Calculated properties

Compound	Space group	System	Functional	Remark	Result	experiment
SrMgGe	P-6m2	-	PBEsol	-	lowest zone-center optical phonon frequency (negative if imaginary) 62.24 cm⁻¹	-
2H-tin(IV) sulfide	P-3m1, no. 164	-	PET-OMat-S+D3(BJ) (machine-learned potential)	without LO-TO splitting	highest phonon wavenumber at q = 0 (without LO–TO splitting) 337 cm⁻¹	highest zone-centre phonon = 339 cm⁻¹ (single crystal, room-temperature far-infrared reflectivity)
VAs (vanadium monoarsenide)	P6_3/mmc, no. 194	on the lattice of VP	PBEsol	-	mean density of states in a window of roughly ±0.2 eV centred on E_F 0.541 states/eV per atom; mean Fermi velocity ⟨v_F⟩ 2.650 10⁵ m/s	-
B2 MgLa	Pm-3m	-	PBE	-	V/N 31.2 A^3/atom	volume = 31.29 Å³/atom (diffraction)
calcite CaCO3	R-3c	at 20 GPa	PBEsol	-	lowest zone-center optical phonon frequency (negative if imaginary) -129.9 cm⁻¹	-
ordered Ta0.75Nb0.25C	I4/mmm, no. 139	-	r2SCAN	-	V/N 11.1 A^3/atom	-
PtAgCu2	I-4m2, no. 119	-	MACE-MPA-0 (machine-learned potential)	-	G_VRH 33.02 GPa; Hill-averaged Young's modulus 91.68 GPa; c11 150.2 GPa; c12 137.6 GPa; c13 117.4 GPa; c33 185.4 GPa	-
3R-copper indium oxide	-	at 6 GPa	PBEsol	-	c33 398.0 GPa; c44 12.34 GPa; Poisson's ratio (Hill) 0.403	-
Ta2VCN2	P3m1, no. 156	-	PBEsol	without LO-TO splitting	highest phonon wavenumber at q = 0 (without LO–TO splitting) 693 cm⁻¹	-
Cu3Au-type HfIr3	-	-	PBE	without LO-TO splitting	highest phonon wavenumber at q = 0 (without LO–TO splitting) 170 cm⁻¹	-
epsilon-titanium dihydride	-	at 6 GPa	PBEsol	-	mean density of states in a window of roughly ±0.2 eV centred on E_F 0.331 states/eV per atom; G_VRH 32.56 GPa; Hill-averaged Young's modulus 91.92 GPa; c11 276.8 GPa; c12 125.1 GPa; c13 145.0 GPa	-
TaP (tantalum monophosphide)	I4_1md, no. 109	at 2 GPa	PBEsol	-	a 3.302 Å; c lattice constant 11.25 Å; volumetric mass density 11.48 g/cm³; mean NN distance 2.504 Å; d_min(Ta–first shell) 2.504 Å; longest Ta bond length in the first coordination shell 2.513 Å	TaP (I41md) at ambient pressure: density = 11.1 g/cm³; TaP (NbAs type, I41md) at ambient pressure: a = 3.319, c = 11.341 Å
ordered Cd0.5Zn0.5S	P-4m2, no. 115	on the lattice of CdZnSe2	PBEsol	-	mean NN distance 2.499 Å; mean bond length between the S site and its 4 nearest neighbours 2.540 Å	-
LuPd2Si2	I4/mmm, no. 139	-	rSCAN	-	V/N 16.5 A^3/atom	-
Al3P2Sb	P3m1, no. 156	-	PBEsol	without LO-TO splitting	highest phonon wavenumber at q = 0 (without LO–TO splitting) 429 cm⁻¹	-
half-Heusler TiNiSi	-	-	PBEsol	-	computed lowest direct band-gap energy E_dir 1.256 eV	-